Calculated properties

DFT-PBEsol predicts that Ir2GeSi in Pmn21 has a density of 13.67 g/cm³ and a states at Fermi level of 0.53 per eV per atom. r2SCAN+rVV10 predicts that tetragonal HgO has an energy of formation of -0.32 eV per atom. Experimentally, HgO (montroydite, Pnma) has a formation enthalpy of -21.7 kcal/mol (red form). DFT-r2SCAN predicts that LiMoB4 in P6/mmm has a volume of 8.9 Å³ per atom. r2SCAN+rVV10 gives BaCuGe in P63/mmc a least plasma energy over polarisations of 2.04 eV, a share of sunlight that a flat surface absorbs of 45 %, a plasmonic quality −ε1/ε2 at 633 nm of 0.50 and a reflectance at 633 nm of 62 %. DFT-PBEsol predicts that B₂CTiZr in R3m has a phonon-limited resistivity at 300 K along the best direction of 6.77 μΩ cm, a ratio of the highest to the lowest resistivity by direction of 1.04 and a resistivity at 300 K of a square wire 8 nm wide of 36.7 μΩ cm. DFT-r2SCAN predicts that Cd₂LaLi in Fm3̄m has a density of 6.06 g/cm³, an energy above competing phases of 20 meV/atom, a cohesive energy of 2.22 eV/atom and a states at Fermi level of 0.48 per eV per atom. DFT-HSE06 gives AlAs₄CuSi₂ in I4̄2m a calculated band gap of 0.70 eV. DFT-r2SCAN gives Au₄PbSb₂Tl in Pm a volume of 26.0 Å³ per atom. r2SCAN+rVV10 gives ordered Ga₀.₈₇₅Al₀.₁₂₅ in Pm a net moment of 0.00 μB per atom. crystal optics for second-harmonic generation (r2SCAN+rVV10's bands, shifted to HSE06's gap) gives LiBH4 in Cc (wavelength: 1064) a birefringence at 1064 nm of 0.016 and a shortest phase-matched harmonic of 548 nm. r2SCANh gives BaBi₂Ca₂ in P3̄m1 a volume of 40.8 Å³ per atom. r2SCAN+rVV10 gives Bi₆Li₅ in Immm a calculated band gap of 0.00 eV. DFT-r2SCAN gives AsCaCu in P6₃/mmc a shear modulus of 50 GPa and a Young's modulus of 121 GPa. DFT-r2SCAN predicts that Cl₆RbTa in F4̄3m (temperature: 600, doping: 21) has a calculated band gap of the bands used, negative for an overlap of 3.00 eV. DD-r2SCANH with spin-orbit coupling predicts that Ge₂PbS₄ in Ama2 has a calculated band gap of 1.97 eV. DFT-HSE06 gives Pb3O4 in Pbam a calculated band gap of 1.87 eV. In experiments on Pb3O4 (P42/mbc), the band gap is 2.1 eV (powder, optical).